| formula | space group | case | functional | average volume per atom [Å³ per atom] | observed |
|---|---|---|---|---|---|
| wolframite-type NbScO4 | - | +1% equibiaxial strain in (001) | rSCAN | 11.9 | - |
| SnHfZn2O6 | R3 | +0.8% equibiaxial strain in (11-20) | PBE | 12.0 | - |
| Ni2Pt3CoFe2 | Pmmm | - | PBEsol | 12.6 | - |
| rock-salt MgS | Fm-3m | -2% biaxial strain in the (001) plane | PBEsol | 16.9 | unstrained MgS (Fm-3m): volume 17.61 Å³/atom (diffraction) |
| tetragonal BiOCl | - | - | PBE+D3 | 19.1 | volume 18.59 Å³/atom (diffraction) |
| NiPtCoFe | Pmmm | +1.6% equibiaxial strain in (001) | EAM (force field) | 11.8 | - |
| NiCo4Si10 | R-3m | -3% equibiaxial strain in (10-10) | PBE | 12.5 | - |
| In2SrBaO5 | Cc | - | r2SCAN | 16.3 | - |